Calculated properties

Crystal, Space group, Case, measured, Method, Remark, Calculated band gap [eV]
monoclinic PbSnO3 (100) surface, C2/m, 18.8 Å film, "bulk PbSnO3 (Fd-3m): band gap = 2.8 eV (powder, UV-vis diffuse reflectance)", DFT-HSE06, -, 3.11
ScSnTe, P4/nmm, "(100) surface, 10.1 Å film", -, MGGAC, -, 0.00
monoclinic MnRhCl6, C2, "freestanding sheet, 2 layers", -, rev-vdW-DF2, -, 0.16
trigonal LaScNi2Si2 (11-20) surface, P-3m1, 8.2 Å film, -, HISS, -, 0.00
orthorhombic SnS, P2_12_12_1, -, "SnS (orthorhombic, Pnma): band gap = 1.08 eV", DFT-PBEsol, -, 1.03
In4SeS, Pm, -, -, DFT-HSE06, -, 0.00
tetragonal La4PdAg3 (110) surface, P4/mmm, 13.2 Å film, -, DFT-r2SCAN, -, 0.00
monoclinic Ag2In2GeO6, C2/m, -, -, HISS, -, 2.74
monoclinic SnH2F2, P2_1, -, -, HSE06+D3(BJ), -, 4.56
monoclinic Hf2Ti2Se7Te, Pm, -, -, HSE06+D3(BJ), -, 0.00
orthorhombic Fe3B (010) surface, Pnma, 16.3 Å film, -, DFT-HSE06, -, 0.00
Ta4GeSi, P4/mcc, -, -, r²SCAN+SOC, -, 0.00
hexagonal BaO (10-10) surface, P6_3/mmc, 15.6 Å film, bulk BaO (Fm-3m): band gap = 4.2 eV (single crystal), DFT-HSE06, -, 2.65
chalcopyrite CdSiP2 (110) surface, -, 10.0 Å film, "bulk CdSiP2 (chalcopyrite, I-42d): band gap = 2.2 eV (298 K)", DFT-PBEsol, -, 1.03
tetragonal Zr5RhZn4 (110) surface, P4/mmm, 4.7 Å film, -, DFT-HSE06, -, 0.00
tetragonal CaPd2GaGe (100) surface, P4/nmm, 4.2 Å film, -, DFT-HSE06, -, 0.00
Mg2ScSn3, -, "(100) surface slab, about 9 Å thick ({110} on the underlying tetragonal axes), with In for the outermost Mg", -, DFT-HSE06, -, 0.00
monoclinic LaRhSi2 (010) surface, P2_1/m, 8.2 Å film, "bulk LaRhSi2 (oC16 (CeNiSi2 type), Cmcm): band gap = 0 eV (a metal, no gap)", DFT-HSE06, -, 0.00
MoNi2Zn, -, "(110) surface slab, about 7 Å thick, with W for the outermost Mo", -, BEEF-vdW, -, 0.00
monoclinic MgSn3O4, C2/m, "freestanding sheet, 2 layers", -, DFT-r2SCAN, -, 1.82
K2VBr6, -, "(111) surface slab, about 12 Å thick (on the ordered crystal's own axes), with Ag for the outermost K", -, DFT-PBEsol, -, 0.00
monoclinic Au4Cu2Zn3 (010) surface, C2/m, 7.6 Å film, -, DFT (LDA), -, 0.00
orthorhombic NiBi3 (010) surface, Pnma, 6.1 Å film, "bulk NiBi3 (orthorhombic, Pnma): band gap = 0 eV (a metal, no gap)", DFT-HSE06, -, 0.00
GaFe3N4, P-43m, -, -, rSCAN, "doubtful: a missing or small moment may come from starting with too little spin, or none", 0.00
cubic MnAu2Ga (110) surface, Fm-3m, 6.7 Å film, -, DFT (LDA), -, 0.00
orthorhombic Ni5Ge (110) surface, Cmme, 4.0 Å film, -, HSEsol, -, 0.00
Ba3Ca3As4P2, R32, -, -, GW (G₀W₀@HSE06), -, 1.00
Mg5In2Sn2, -, "(001) film, about 12 Å thick (on the ordered crystal's own axes), with Cd for the outermost In", -, DFT-PBEsol, -, 0.00
tetragonal Sr3PbSb2O, I4mm, -, -, DFT-HSE06, -, 1.17
Ti2InN MAX phase (10-10) surface, -, 13.2 Å film, "bulk Ti2InN (Cr2AlC type, P63/mmc): band gap = 0 eV (a metal, no gap)", HISS, -, 0.00
ScAg8Zn2, C2/m, "(110) surface, 11.9 Å film", -, r²SCAN+SOC, -, 0.00
CsRbPdSe2, Imm2, "(100) surface, 15.3 Å film", -, HISS, -, 0.54